Computed values

Calculations on skutterudite cobalt triphosphide with HSEsol yield an aggregate shear modulus of 140 GPa, a polycrystalline Young's modulus E of 330 GPa, an isotropic Poisson's ratio of 0.182, an elastic stiffness coefficient c11 of 372 GPa, an elastic stiffness coefficient c12 of 73.3 GPa and an elastic stiffness coefficient c13 of 73.3 GPa.
With rVV10, we obtain for C15 CaAl2 (Fd-3m) a unit-cell edge length a of 7.974 angstrom. In experiments on it, a = 8.04 Å (C15 (Cu2Mg type), diffraction).
Calculations on cubic magnesium stannide with rev-vdW-DF2 yield an atomic volume of 25.9 Å^3/atom. In the lab, it shows a volume of 25.73 Å³/atom (diffraction).
Calculations on cubanite (CuFe2S3) (Pnma) with HSE06 yield a theoretical bandgap of 1.91 eV.
Calculations on chromium(II) chloride (Pnnm) with RPBE (remark: it relaxed far from the starting structure) yield a spin magnetic moment of Cr of 3.35 μB. Experimentally, it has an ordered moment of 3.86 μB (distorted rutile, for Cr).
With HSE06+D3, we obtain for Li2EuGeS4 (I-42m) a unit-cell edge length a of 6.432 angstrom and a cell length c of 7.545 angstrom. Experiment gives Li2EuGeS4 (I-42m) a = 6.545, c = 7.696 Å (tetragonal, 173 K).
With r2SCAN-L, we obtain for AlB2-type TaB2 (P6/mmm) an atomic volume of 9.2 Å^3/atom. Experiment gives it a volume of 8.98 Å³/atom (diffraction).
With optB88-vdW, we obtain for AlB2-type zirconium diboride an elastic stiffness coefficient c33 of 422 GPa, an elastic stiffness coefficient c44 of 243 GPa and an elastic stiffness coefficient c66 of 243 GPa. Experimentally, ZrB2 (P6/mmm) has a C33 of 436 GPa (single crystal, 300 K, rectangular parallelepiped resonance), a C44 of 248 GPa (hexagonal) and a C66 of 255.4 GPa (single crystal, 300 K, rectangular parallelepiped resonance).
With r2SCAN+D3, we obtain for K2Ce(PO4)2 (I41/amd) a formation energy per atom of -2.81 eV per atom.
With OFR2, we obtain for VCo3 (P63/mmc) a unit-cell edge length a of 4.914 angstrom and a cell length c of 11.979 angstrom. As measured, VCo3 (P63/mmc) has a = 5.032, c = 12.27 Å (diffraction).
Calculations on colquiriite-type LiSAF with r2SCAN yield a formation energy per atom of -3.88 eV per atom.
Calculations on CsBi4Te6 (C2/m) with vdW-DF2 yield an atomic volume of 42.5 Å^3/atom. In the lab, it shows a volume of 36.49 Å³/atom (293 K, diffraction).